Task: estimate the HSE06 result for AlGaO3 (No. 161) (-0.5% strain applied along the [1-100] axis).
Answer: calculated band gap E_g 5.80 eV
Experimentally, AlGaO3 (alloy, R-3c) has a band gap of 6.45 eV (film, XPS energy-loss onset).

Task: estimate the HSE06@PBE result for SnSi5C6 (No. 8) (-0.75% strain applied along the [001] axis).
Answer: calculated band gap E_g 2.89 eV

Q: What does HSE06@PBE give for ReBaH9 (No. 194) (same cell size and shape as SrReH9)?
A: The calculated band gap E_g is 4.74 eV.

Q: What does PW91 give for SnTiBa2O6 (No. 123) ((001) in-plane biaxial strain of -1.5%)?
A: The calculated band gap E_g is 1.86 eV.

Q: What does PBEsol give for Zn4MgS4Se (No. 160)?
A: The calculated band gap E_g is 1.41 eV.

Task: estimate the HSE06@PBE result for SiO2 (P6222) (-1.5% biaxial strain in the (10-10) plane).
Answer: calculated band gap E_g 7.48 eV
Experiment gives unstrained SiO2 (phase not stated) a band gap of 9.0 eV (indirect).

Q: What does SCAN give for antifluorite Na2Te (+2.4% strain applied along the [111] axis)?
A: The calculated band gap E_g is 2.57 eV.

Q: What does PBE0 give for WMo2Si6 (C222) (+3% biaxial strain in the (010) plane)?
A: The calculated band gap E_g is 1.18 eV.

Q: What does LDA give for Ti2ZrPb3O9 (No. 25) ((001) in-plane biaxial strain of -1%)?
A: The calculated band gap E_g is 2.02 eV.

Q: What does PBE give for SiGe (Cm)?
A: The calculated band gap E_g is 0.52 eV.
When Si0.5Ge0.5 (alloy, amorphous) is measured, the optical gap is 1.45 eV (film, hydrogenated a-Si,Ge:H, about 50 at.% Ge, glow discharge, Tauc plot).

Task: estimate the HSE06 result for Ti3HfO8 (No. 12) (applied [001]–[010] shear of +1.2%).
Answer: calculated band gap E_g 3.41 eV

Q: What does HSE06 give for GeSi2 (No. 12) ((001) in-plane biaxial strain of -1.5%)?
A: The calculated band gap E_g is 0.99 eV.

Task: estimate the PBE result for CdHgTe2 (P-4m2) (at 1 GPa) (remark: doubtful: so small a gap may close between the k-points).
Answer: calculated band gap E_g 0.02 eV

Task: estimate the HSE06 result for hexagonal-diamond Ge (No. 194) ((0001) in-plane biaxial strain of +1.2%).
Answer: calculated band gap E_g 0.17 eV

Task: estimate the PBE+rVV10L result for Nb3ZrC4 (No. 166) ((0001) in-plane biaxial strain of +2%).
Answer: calculated band gap E_g 0.00 eV

Q: What does HSE06 give for VNb3Ti2N6 (No. 8) ((001) in-plane biaxial strain of -3%)?
A: The calculated band gap E_g is 0.00 eV.